DFT results

Q: What does r²SCAN+D3(BJ) give for triclinic C<sub>14</sub>H<sub>10</sub>N<sub>4</sub>O<sub>4</sub> [P-1, #2] (at 1.5 GPa)?
A: The volume is 9.2 Å³/atom.
As measured, C14H10N4O4 (P-1) at ambient pressure has a volume of 10.53 Å³/atom (298 K, diffraction).

Task: estimate the DFT (PBEsol) result for tetragonal Ir<sub>6</sub>CrTa [P4/mmm, #123].
Answer: volume 14.1 Å³/atom

Task: estimate the DFT (PBEsol) result for Mo5Al2C2N [R-3m].
Answer: volume 12.5 Å³/atom

Q: What does DFT (r2SCAN) give for orthorhombic Sn<sub>2</sub>PbCaO<sub>6</sub> [Pmm2, #25]?
A: The volume is 13.5 Å³/atom.

Q: What does rev-vdW-DF2 give for monoclinic Al<sub>2</sub>GaSe<sub>3</sub> [C2/m, #12]?
A: The volume is 25.1 Å³/atom.

Task: estimate the DFT (r2SCAN) result for BaMoSe3 [P63/mmc] (at 4 GPa).
Answer: volume 24.4 Å³/atom

Task: estimate the DFT (PBEsol) result for hexagonal Ag<sub>2</sub>BaGe<sub>3</sub> [P6/mmm, #191].
Answer: volume 21.6 Å³/atom

Task: estimate the MACE-MPA-0 (machine-learned potential) result for monoclinic ZnSn<sub>2</sub>Pb<sub>3</sub>Te<sub>6</sub> [C2/m, #12].
Answer: volume 32.8 Å³/atom

Q: What does HSE06+D3 give for trigonal Zr<sub>3</sub>TiSSe<sub>7</sub> [P3m1, #156] ((0001)-plane biaxial strain: +3.6%)?
A: The volume is 26.1 Å³/atom.

Task: estimate the DFT (LDA) result for tetragonal Cd<sub>2</sub>InFe<sub>3</sub> [P4/mmm, #123].
Answer: volume 14.7 Å³/atom

Task: estimate the DFT (PBEsol) result for tetragonal NiAu<sub>2</sub>Cr [I-4m2, #119].
Answer: volume 14.4 Å³/atom

Task: estimate the DFT (PBEsol) result for tungsten.
Answer: volume 15.7 Å³/atom
As measured, it has a volume of 15.85 Å³/atom (diffraction).

Task: estimate the BEEF-vdW result for cubic indium monotelluride [Fm-3m, #225].
Answer: volume 32.3 Å³/atom
In the lab, it shows a volume of 29.22 Å³/atom (diffraction).

Task: estimate the PET-OMat-S (machine-learned potential) result for orthorhombic Sn<sub>4</sub>PtIrCaSr [Amm2, #38].
Answer: volume 24.3 Å³/atom

Task: estimate the PET-MAD-S 1.6 (machine-learned potential) result for trigonal Zn<sub>3</sub>Hg<sub>3</sub>SeTe<sub>5</sub> [P3m1, #156].
Answer: volume 31.0 Å³/atom

Q: What does DFT (PBEsol) give for monoclinic AlGa<sub>4</sub>In<sub>3</sub>As<sub>8</sub> [Pm, #6] ((010)-plane biaxial strain: +2%)?
A: The volume is 25.4 Å³/atom.

Task: estimate the MACE-MPA-0 (machine-learned potential) result for tetragonal SnNi<sub>3</sub>Y<sub>2</sub>Ge<sub>4</sub> [P-4m2, #115].
Answer: volume 17.6 Å³/atom

Task: estimate the DFT (r2SCAN) result for orthorhombic Al<sub>3</sub>GaP<sub>2</sub>As<sub>2</sub> [Amm2, #38] ((010)-plane biaxial strain: -0.8%).
Answer: volume 21.4 Å³/atom

Task: estimate the PET-MAD-S 1.6+D3(BJ) (machine-learned potential) result for monoclinic InCuBr<sub>4</sub> [C2/m, #12] ((100)-plane biaxial strain: +1.2%).
Answer: volume 26.8 Å³/atom

Task: estimate the DFT (PBEsol) result for trigonal AlIn<sub>5</sub>P<sub>5</sub>Sb [P3m1, #156] (+1% axial strain in the [1-100] direction).
Answer: volume 26.0 Å³/atom

Task: estimate the vdW-DF2 result for tetragonal carbon disulphide [P4<sub>2</sub>/mnm, #136].
Answer: volume 27.6 Å³/atom

Q: What does DFT (r2SCAN) give for trigonal MoTiSiC<sub>3</sub> [P3m1, #156]?
A: The volume is 12.1 Å³/atom.

Task: estimate the DFT (PBEsol) result for Ga2AlAsN2 [C2221].
Answer: volume 14.2 Å³/atom

Q: What does hybrid DFT (HSE06) give for Nb3Cu [Pm-3n]?
A: The volume is 16.5 Å³/atom.

Task: estimate the DFT (PBEsol) result for monoclinic Al<sub>5</sub>InSb<sub>6</sub> [Pm, #6] ((001)-plane biaxial strain: -1%).
Answer: volume 29.7 Å³/atom

Q: What does BLYP give for trigonal indium(I) oxide [P-3m1, #164] (remark: doubtful: it relaxed to a cell whose proportions differ from the given one's by over 8%)?
A: The volume is 31.7 Å³/atom.

Q: What does PET-OMat-S (machine-learned potential) give for monoclinic Co<sub>2</sub>W [C2/m, #12] (at 3 GPa)?
A: The volume is 12.1 Å³/atom.

Q: What does optPBE-vdW give for trigonal VSn<sub>2</sub>In<sub>3</sub>Ca<sub>3</sub>O<sub>14</sub> [P321, #150]?
A: The volume is 14.7 Å³/atom.

Q: What does PET-MAD-S 1.6 (machine-learned potential) give for Ca2SnO4 [Pbam] (+3% biaxial strain in the (001) plane)?
A: The volume is 13.6 Å³/atom.
In the lab, unstrained Ca2SnO4 (Pbam) shows a volume of 13.02 Å³/atom (diffraction).

Task: estimate the r²SCAN+SOC result for tetragonal In<sub>6</sub>AgSb [P4/mmm, #123].
Answer: volume 25.3 Å³/atom

Task: estimate the DFT (r2SCAN) result for tetragonal Ga<sub>2</sub>Ni<sub>4</sub>Ir<sub>2</sub>C [P4/mmm, #123].
Answer: volume 11.8 Å³/atom

Q: What does PET-MAD-S 1.6 (machine-learned potential) give for monoclinic InSbF<sub>6</sub> [C2/m, #12] (+1.5% axial strain in the [100] direction)?
A: The volume is 17.6 Å³/atom.